DFT results

## GdPdSb (P63mc)
DFT-PBEsol results
mean atomic volume: 22.1 A^3/atom

## PtCu (Pmc21)
DFT-r2SCAN results
mean atomic volume: 13.5 A^3/atom

## ordered CuSn0.5Si0.5F6 (P-1)
DFT-PBEsol results
remark: doubtful
mean atomic volume: 12.2 A^3/atom

## Au7CdInGa2 (C2)
DFT-r2SCAN results
remark: doubtful: it relaxed to a cell whose proportions differ from the given one's by over 8%
mean atomic volume: 19.5 A^3/atom

## β-tellurium trioxide
SevenNet-l3i5 (machine-learned potential) results
mean atomic volume: 12.1 A^3/atom
experiment: volume 11.27 Å³/atom (diffraction)

## Lu4Sc2Zn5Si (Cm)
MACE-MPA-0 (machine-learned potential) results
mean atomic volume: 20.1 A^3/atom

## CrNi3S4 (P-43m)
DFT-r2SCAN results
mean atomic volume: 17.3 A^3/atom

## Cs3CrF6 (Fm-3m)
DFT-HSE06 results
mean atomic volume: 21.3 A^3/atom

## Ba2IrO6 (Fm-3m)
DFT-PBEsol results
mean atomic volume: 14.6 A^3/atom

## Sc4AsTe4 (C2/m)
DFT-PBEsol results
mean atomic volume: 25.2 A^3/atom

## rock-salt calcium telluride (Fm-3m)
PET-MAD-S 1.6 (machine-learned potential) results
mean atomic volume: 32.6 A^3/atom
experiment: volume 31.93 Å³/atom (diffraction)

## HfCl4 (P2/c)
PET-OMat-S+D3(BJ) (machine-learned potential) results
mean atomic volume: 27.4 A^3/atom
experiment: volume 27.35 Å³/atom (diffraction)

## RbCr5S8 (C2/m)
DFT-PBEsol results
mean atomic volume: 18.1 A^3/atom
experiment: volume 18.40 Å³/atom (diffraction)

## ZrTaNi4 (F-43m)
PET-OMat-S (machine-learned potential) results
mean atomic volume: 13.4 A^3/atom

## AgCd2AlO4 (I-42m)
DFT-PBEsol results
mean atomic volume: 14.2 A^3/atom

## ordered Hg0.75Zn0.25Se (I-42m)
SCAN+rVV10 results
mean atomic volume: 27.0 A^3/atom

## Sc5Bi4Te (I4/m)
DFT-PBEsol results
mean atomic volume: 25.8 A^3/atom

## La2YIn3Se6 (C2/m)
SevenNet-l3i5 (machine-learned potential) results
mean atomic volume: 31.9 A^3/atom

## VFe2SnPb2 (Amm2)
DFT-r2SCAN results
mean atomic volume: 20.3 A^3/atom

## YRhZnCd3 (R3m)
PET-OMat-S (machine-learned potential) results
mean atomic volume: 19.7 A^3/atom

## RaCd2Sb2 (P-3m1)
DFT-r2SCAN results
mean atomic volume: 34.1 A^3/atom

## BaYTe2H (P4/mmm)
DFT-PBEsol results
mean atomic volume: 30.0 A^3/atom

## Cr2CuAgSbS6 (C2)
DFT-HSE06 results
mean atomic volume: 22.1 A^3/atom

## Ba2Pb4HfO8 (I4/mmm)
DFT-PBEsol results
mean atomic volume: 18.5 A^3/atom

## Hf5AlPb2 (I4/mcm)
DFT-PBEsol results
mean atomic volume: 21.0 A^3/atom

## Cd2SnS4 (I-4)
PET-OMAD-S (machine-learned potential) results
mean atomic volume: 24.8 A^3/atom

## gallium niobate (I41md)
r2SCAN+rVV10 results
mean atomic volume: 10.8 A^3/atom
experiment: GaNbO4 (C2): volume 12.59 Å³/atom (diffraction)

## Sc2In2Al3N7 (Cm)
DFT-HSE06 results
mean atomic volume: 10.5 A^3/atom

## ordered Pb2CdSe2.5Te0.5 (P-3m1)
DFT-r2SCAN results
mean atomic volume: 28.1 A^3/atom

## PdFeOTe (P4/nmm)
CHGNet 0.3.0 (machine-learned potential) results
remark: doubtful: it relaxed to a cell whose proportions differ from the given one's by over 8%
mean atomic volume: 18.1 A^3/atom

## MgPb2SnSe4 (C2/m)
DFT-r2SCAN results
mean atomic volume: 26.8 A^3/atom

## MgMo4Ir5 (P4/mmm)
DFT-PBEsol results
mean atomic volume: 14.6 A^3/atom